{"formula": "orthorhombic NH4NO3", "sg": "No. 35", "xc": "optB86b-vdW", "magnetization M [Bohr magnetons per atom]": 0.0}
{"formula": "monoclinic Ga2Sr3As4", "sg": "No. 15", "xc": "DFT-r2SCAN", "volume [Å^3/atom]": 27}
{"formula": "orthorhombic TaNS", "sg": "No. 59", "xc": "r2SCAN+rVV10", "signed distance to the hull of all other phases (positive above) [meV/atom]": -1}
{"formula": "Li3YBi2Se2S4", "sg": "P-3m1", "xc": "r2SCAN+D4", "magnetization M [Bohr magnetons per atom]": 0.0}
{"formula": "trigonal Th3C2As", "sg": "No. 164", "case": "wavelength: 633, thickness: 10", "xc": "PBEsol, for the best-conducting or the mean polarisation", "remark": "above a zero of ε1 at 0.66 eV that is too damped to count", "lowest plasmon energy for the most conductive or the average polarisation [eV]": 14.65}
{"formula": "LiCu2VS4", "sg": "P-42m", "xc": "DFT-r2SCAN", "theoretical density [g/cm3]": 3.05, "signed distance to the hull of all other phases (positive above) [meV/atom]": -5, "crystal binding energy relative to isolated atoms [eV atom⁻¹]": 4.14}
{"formula": "TbHo2BiO3", "sg": "C2/m", "xc": "DFT-r2SCAN", "theoretical density [g/cm3]": 9.53, "signed distance to the hull of all other phases (positive above) [meV/atom]": 50}
{"formula": "orthorhombic palladium monogermanide (PdGe)", "sg": "No. 62", "xc": "a learned potential, at 300 K with vibrations, on a structure that the potential relaxed and DFT didn't", "vibrationally corrected equilibrium volume at 300 K (machine learning interatomic potential) [Å^3/atom]": 15.88, "lab value": "volume 15.75 Å³/atom (diffraction)"}
{"formula": "tetragonal Pd2MgLi3Si2", "sg": "No. 115", "xc": "DFT-r2SCAN", "magnetization M [Bohr magnetons per atom]": 0.0}
{"formula": "rhombohedral CrNiF6", "sg": "No. 148", "xc": "r2SCAN+U", "maximum atomic magnetic moment μ_max [μ_B]": 1.77, "magnetization [T]": 0.00, "min(E_non-FM) − EFM [meV per magnetic atom]": -14}
{"formula": "tetragonal OsMoBaP2", "sg": "No. 119", "xc": "DFT-PBEsol", "logarithmic average phonon frequency ω_log [meV]": 15.2, "London magnetic penetration depth of the defect-free crystal [nm]": 66, "ξ0 (clean limit) [nm]": 161, "superconducting gap anisotropy on the Fermi surface [%]": 36, "twice the first moment of the Eliashberg function α²F(ω) [meV²]": 331}
{"formula": "AlI5", "sg": "P63/mcm", "xc": "rev-vdW-DF2", "theoretical density [g/cm3]": 4.32, "signed distance to the hull of all other phases (positive above) [meV/atom]": 167, "Fermi-level density of states [per eV per atom]": 0.89}
{"formula": "triclinic SnMgF4", "sg": "No. 2", "xc": "r2SCAN+rVV10", "theoretical bandgap energy [eV]": 3.9}
{"formula": "RbInClF3", "sg": "Cmcm", "xc": "DFT-r2SCAN", "ΔEf [eV atom⁻¹]": -2.6}
{"formula": "Cs2Cr2O7", "sg": "Cm", "xc": "DFT-r2SCAN", "theoretical density [g/cm3]": 3.71, "signed distance to the hull of all other phases (positive above) [meV/atom]": 28, "crystal binding energy relative to isolated atoms [eV atom⁻¹]": 4.58}
{"formula": "tetragonal AlGaP2", "sg": "No. 115", "xc": "DFT-HSE06", "clamped-ion dielectric permittivity ε(∞)": 8.06, "lowest zone-centre optical mode frequency [cm⁻¹]": 130, "highest phonon frequency at Γ with the non-analytical term correction [cm⁻¹]": 482}
{"formula": "TlSbP2Se6", "sg": "P21", "xc": "Pollmann-Büttner model on r2SCAN+rVV10, with the ions' screening", "phonon-screened direct-exciton binding energy Eb [eV]": 0.0503, "radius of the direct exciton with lattice screening [Å]": 9.3}
{"formula": "Zr2S", "sg": "Pnnm", "xc": "r2SCAN+rVV10", "flat-surface absorptance averaged over the solar spectrum [%]": 43, "negative of the ratio of the real to the imaginary part of the permittivity at 633 nm": 0.00, "power reflection coefficient at 633 nm [%]": 55, "daylight transmittance at a film thickness of 10 nm [%]": 22, "polarization contrast in reflectance at 633 nm [points]": 5, "intermediate-to-maximum principal plasma frequency ratio": 0.66}
{"formula": "orthorhombic PtLa", "sg": "No. 63", "xc": "r2SCAN+rVV10", "volume [Å^3/atom]": 25}
{"formula": "Pd4ZnAl3", "sg": "Im-3m", "xc": "DFT-PBEsol", "theoretical bandgap energy [eV]": 0.0}
{"formula": "rhombohedral Al2K2Sb2O7", "sg": "No. 166", "xc": "DFT-r2SCAN", "Debye average elastic wave velocity (vm) [km s⁻¹]": 2.61, "fastest elastic wave speed in any crystal direction [km s⁻¹]": 6.24, "slowest speed of sound in any crystal direction [km s⁻¹]": 1.56, "polycrystalline acoustic impedance [MRayl]": 16.7, "minimum lattice thermal conductivity at 300 K (Cahill model) [W/mK]": 0.74}
{"formula": "BaPbSn", "sg": "P-3m1", "xc": "r2SCAN+rVV10", "ΔEf [eV atom⁻¹]": -0.7}
{"formula": "triclinic Li2Dy3O10B3", "sg": "No. 1", "xc": "DFT-r2SCAN", "ΔEf [eV atom⁻¹]": -3.1}
{"formula": "monoclinic MoWTe3Se", "sg": "No. 6", "xc": "DFT-HSE06", "volume [Å^3/atom]": 27}
{"formula": "monoclinic mercurous oxide (Hg2O)", "sg": "No. 15", "case": "temperature: 600, doping: 20", "xc": "a relaxation time of 10 fs in r2SCAN with spin-orbit coupling", "(S²σ)_max for electron doping (CRTA, τ = 10 fs, T = 600 K) [μW/(cm K²)]": 8.2, "maximum p-type power factor at 600 K (τ = 10 fs) [μW/(cm K²)]": 40.3}
{"formula": "tetragonal Sc2La2SrO7", "sg": "No. 139", "xc": "DFT-r2SCAN", "remark": "without LO-TO splitting", "maximum zone-center phonon frequency (no LO-TO splitting) [cm⁻¹]": 705}
{"formula": "Cs2TeBr6", "sg": "P-3m1", "xc": "DD-r2SCANH with spin-orbit coupling", "difference between the lowest direct and fundamental band gaps (E_dir − Eg) in DD-r2SCANH [eV]": 0.30}
{"formula": "rhombohedral RbI2Cl", "sg": "No. 160", "xc": "DFT-r2SCAN", "ε∞ (r2SCAN)": 3.71}
{"formula": "monoclinic HfAgTlTe3", "sg": "No. 11", "xc": "r2SCAN, of the electrons alone, at long wavelengths", "refractive index": 3.418, "refractive index anisotropy (Δn)": 0.611}
{"formula": "rhombohedral AlScMgO4", "sg": "No. 160", "xc": "DFT-r2SCAN", "theoretical density [g/cm3]": 3.54, "signed distance to the hull of all other phases (positive above) [meV/atom]": 54, "crystal binding energy relative to isolated atoms [eV atom⁻¹]": 6.33}
{"formula": "α-GaPO4", "sg": "P3121", "xc": "DFT-r2SCAN", "clamped-ion dielectric permittivity ε(∞)": 2.60, "lowest zone-centre optical mode frequency [cm⁻¹]": 53, "highest phonon frequency at Γ with the non-analytical term correction [cm⁻¹]": 1193, "lab value": "electronic permittivity 2.57 (optical)"}
{"formula": "tetragonal RaPdC2N4", "sg": "No. 83", "xc": "DFT-r2SCAN", "ΔEf [eV atom⁻¹]": -0.3}